Simulation summary

Task: estimate the SevenNet-0 (machine-learned potential) result for cubic antiperovskite PdCu3N.
Answer: Hill shear modulus 35.64 GPa, Young's modulus E in the Hill approximation 98.57 GPa, single-crystal elastic constant C11 204.5 GPa, single-crystal elastic constant C12 108.0 GPa and single-crystal elastic constant C44 29.07 GPa

Q: What does rVV10 give for GeSc2Te4 [R-3m]?
A: The Hill shear modulus is 19.36 GPa, the Young's modulus E in the Hill approximation is 48.80 GPa, the single-crystal elastic constant C11 is 71.84 GPa, the single-crystal elastic constant C12 is 19.92 GPa and the single-crystal elastic constant C13 is 18.61 GPa.

Task: estimate the r²SCAN result for wurtzite aluminium antimonide.
Answer: Hill shear modulus 31.79 GPa, Young's modulus E in the Hill approximation 80.12 GPa, single-crystal elastic constant C11 102.4 GPa, single-crystal elastic constant C12 37.28 GPa and single-crystal elastic constant C13 25.74 GPa
In the lab, AlSb (F-43m) shows a shear modulus of 31.9 GPa and a Young's modulus of 83 GPa (polycrystal, 298 K).

Q: What does MACE-MPA-0 (machine-learned potential) give for ordered Mg0.8Cd0.2O [I4/m]?
A: The Hill shear modulus is 88.80 GPa, the Young's modulus E in the Hill approximation is 220.5 GPa, the single-crystal elastic constant C11 is 244.9 GPa, the single-crystal elastic constant C12 is 83.95 GPa, the single-crystal elastic constant C13 is 97.32 GPa and the single-crystal elastic constant C33 is 233.7 GPa.

Q: What does PET-OMat-S (machine-learned potential) give for CaMg2 [P63/mmc]?
A: The Hill shear modulus is 13.69 GPa, the Young's modulus E in the Hill approximation is 35.56 GPa, the single-crystal elastic constant C11 is 51.33 GPa, the single-crystal elastic constant C12 is 22.62 GPa, the single-crystal elastic constant C13 is 16.93 GPa and the single-crystal elastic constant C33 is 49.91 GPa.
When it is measured, the shear modulus is 21.3 GPa (Voigt average from measured stiffnesses), the C11 is 56.25 GPa (hexagonal, single crystal, 298 K, adiabatic), the C12 is 17.6 GPa, the C13 is 15 GPa and the C33 is 65.5 GPa (single crystal, single-crystal measurement).

Task: estimate the PET-MAD-S 1.6 (machine-learned potential) result for Cd4Hg2Se3Te3 [P3m1].
Answer: Hill shear modulus 12.50 GPa, Young's modulus E in the Hill approximation 34.10 GPa, single-crystal elastic constant C11 59.14 GPa, single-crystal elastic constant C12 35.44 GPa, single-crystal elastic constant C13 28.85 GPa and single-crystal elastic constant C33 72.23 GPa

Q: What does GGA-PBE give for HfSi3O8 [Immm]?
A: The Hill shear modulus is 137.9 GPa and the Young's modulus E in the Hill approximation is 347.1 GPa.

Q: What does MACE-MPA-0 (machine-learned potential) give for ZnSiBi2 [P4/mmm]?
A: The Hill shear modulus is 6.55 GPa, the Young's modulus E in the Hill approximation is 18.84 GPa, the single-crystal elastic constant C11 is 54.25 GPa, the single-crystal elastic constant C12 is 47.61 GPa, the single-crystal elastic constant C13 is 47.00 GPa and the single-crystal elastic constant C33 is 61.90 GPa.

Task: estimate the PET-OMat-S (machine-learned potential) result for RuBiO3 [R3c].
Answer: Hill shear modulus 54.12 GPa, Young's modulus E in the Hill approximation 144.3 GPa, single-crystal elastic constant C11 267.3 GPa, single-crystal elastic constant C12 173.0 GPa, single-crystal elastic constant C13 102.9 GPa and single-crystal elastic constant C33 137.9 GPa

Task: estimate the SevenNet-0 (machine-learned potential) result for Ti3Co3GeSi2 [P-6].
Answer: Hill shear modulus 51.25 GPa, Young's modulus E in the Hill approximation 139.5 GPa, single-crystal elastic constant C11 219.8 GPa, single-crystal elastic constant C12 127.8 GPa, single-crystal elastic constant C13 145.3 GPa and single-crystal elastic constant C33 229.5 GPa

Q: What does PET-OMAD-S (machine-learned potential) give for NbSiC2 [P6_3mc]?
A: The Hill shear modulus is 76.01 GPa, the Young's modulus E in the Hill approximation is 201.4 GPa, the single-crystal elastic constant C11 is 324.0 GPa, the single-crystal elastic constant C12 is 99.34 GPa, the single-crystal elastic constant C13 is 138.3 GPa and the single-crystal elastic constant C33 is 331.6 GPa.

Task: estimate the GGA-PBEsol result for ordered Sn0.5Ge0.5 [Pmma].
Answer: Hill shear modulus 26.63 GPa, Young's modulus E in the Hill approximation 68.11 GPa, Voigt-Reuss-Hill Poisson ratio ν_VRH 0.279, hardness (Vickers, empirical estimate) 4.021 GPa, speed of sound (longitudinal, polycrystalline) 3.973 km s⁻¹ and vt (polycrystal) 2.200 km s⁻¹

Q: What does r²SCAN give for CrBe2 [Fd-3m] (under an applied pressure of 9 GPa)?
A: The Hill shear modulus is 206.7 GPa, the Young's modulus E in the Hill approximation is 476.1 GPa, the single-crystal elastic constant C11 is 524.0 GPa, the single-crystal elastic constant C12 is 79.69 GPa and the single-crystal elastic constant C44 is 197.1 GPa.

Q: What does MACE-MPA-0 (machine-learned potential) give for AlGaSc2N4 [P3m1]?
A: The Hill shear modulus is 58.18 GPa, the Young's modulus E in the Hill approximation is 155.0 GPa, the single-crystal elastic constant C11 is 245.6 GPa, the single-crystal elastic constant C12 is 110.3 GPa, the single-crystal elastic constant C13 is 115.3 GPa and the single-crystal elastic constant C33 is 211.0 GPa.

Q: What does MACE-MPA-0 (machine-learned potential) give for Na (elemental sodium) [P6_3/mmc]?
A: The Hill shear modulus is 3.28 GPa, the Young's modulus E in the Hill approximation is 8.63 GPa, the single-crystal elastic constant C11 is 12.85 GPa, the single-crystal elastic constant C12 is 7.18 GPa, the single-crystal elastic constant C13 is 3.63 GPa and the single-crystal elastic constant C33 is 16.05 GPa.
Experiment gives Na (Im-3m) a shear modulus of 1.7 GPa (295 K, acoustic). Experiment gives Na (bcc, Im-3m) a Young's modulus of 6.8 GPa.

Task: estimate the GFN1-xTB (tight binding) result for 4H-elemental silicon.
Answer: Hill shear modulus 45.74 GPa, Young's modulus E in the Hill approximation 116.0 GPa, single-crystal elastic constant C11 150.7 GPa, single-crystal elastic constant C12 55.48 GPa, single-crystal elastic constant C13 43.24 GPa and single-crystal elastic constant C33 166.7 GPa
In experiments on Si (Fd-3m), the shear modulus is 63.7 GPa (300 K, sqrt(C44(C11-C12)/2) from single-crystal constants). In experiments on Si (phase not stated), the Young's modulus is 170 GPa (polycrystal, 298 K, polysilicon, uncertainty 10 GPa).

Q: What does MEAM (force field) give for hcp aluminium?
A: The Hill shear modulus is 32.17 GPa, the Young's modulus E in the Hill approximation is 84.84 GPa, the single-crystal elastic constant C11 is 129.4 GPa, the single-crystal elastic constant C12 is 60.14 GPa, the single-crystal elastic constant C13 is 49.89 GPa and the single-crystal elastic constant C33 is 124.8 GPa.
Experimentally, Al (Fm-3m) has a shear modulus of 26.2 GPa (high purity, annealed). Experimentally, Al (fcc, Fm-3m) has a Young's modulus of 68.9 GPa (298 K).

Task: estimate the optB88-vdW result for Mg2Si [Fm-3m].
Answer: Hill shear modulus 47.95 GPa, Young's modulus E in the Hill approximation 112.8 GPa, single-crystal elastic constant C11 121.6 GPa, single-crystal elastic constant C12 26.14 GPa and single-crystal elastic constant C44 48.11 GPa
As measured, Mg2Si (Fm-3m) has a shear modulus of 47.6 GPa (single crystal, isotropic average of measured single-crystal elastic constants), a Young's modulus of 110 GPa (resonant ultrasound), a C11 of 121 GPa (300 K), a C12 of 22 GPa (single crystal, 298 K, adiabatic) and a C44 of 46.4 GPa (single crystal, 298 K, adiabatic).

Q: What does GGA-PBE give for Ba2O3 [I4_1md]?
A: The Hill shear modulus is 22.79 GPa, the Young's modulus E in the Hill approximation is 60.09 GPa, the single-crystal elastic constant C11 is 86.46 GPa, the single-crystal elastic constant C12 is 20.43 GPa and the single-crystal elastic constant C13 is 49.11 GPa.

Task: estimate the PET-OMat-S (machine-learned potential) result for Pt2Pd2Fe3Mn [P4mm].
Answer: Hill shear modulus 70.99 GPa, Young's modulus E in the Hill approximation 184.8 GPa, single-crystal elastic constant C11 269.4 GPa, single-crystal elastic constant C12 58.51 GPa, single-crystal elastic constant C13 129.0 GPa and single-crystal elastic constant C33 230.5 GPa

Task: estimate the rVV10 result for ordered W0.75Mo0.25O2 [P-6m2].
Answer: Hill shear modulus 59.29 GPa, Young's modulus E in the Hill approximation 150.8 GPa, single-crystal elastic constant C11 490.9 GPa, single-crystal elastic constant C12 167.6 GPa and single-crystal elastic constant C13 14.42 GPa

Q: What does r2SCAN+D3(BJ) give for wurtzite lithium iodide?
A: The Hill shear modulus is 5.52 GPa, the Young's modulus E in the Hill approximation is 14.96 GPa, the single-crystal elastic constant C11 is 24.84 GPa, the single-crystal elastic constant C12 is 14.28 GPa and the single-crystal elastic constant C13 is 12.40 GPa.
As measured, LiI (NaCl structure, Fm-3m) has a shear modulus of 10.89 GPa (polycrystal, 298 K, Voigt-Reuss-Hill average of single-crystal constants, from single-crystal elastic constants) and a Young's modulus of 27.45 GPa (polycrystal, 298 K, Voigt-Reuss-Hill average of single-crystal constants, from single-crystal elastic constants).

Task: estimate the PET-OMat-S (machine-learned potential) result for In2ScAlN4 [R3m].
Answer: Hill shear modulus 104.3 GPa, Young's modulus E in the Hill approximation 263.6 GPa, single-crystal elastic constant C11 344.9 GPa, single-crystal elastic constant C12 130.2 GPa, single-crystal elastic constant C13 83.66 GPa and single-crystal elastic constant C33 387.2 GPa

Task: estimate the r²SCAN result for SrWO4 (strontium tungsten oxide) [I4_1/amd].
Answer: Hill shear modulus 23.17 GPa, Young's modulus E in the Hill approximation 62.45 GPa, single-crystal elastic constant C11 132.7 GPa, single-crystal elastic constant C12 24.18 GPa and single-crystal elastic constant C13 38.76 GPa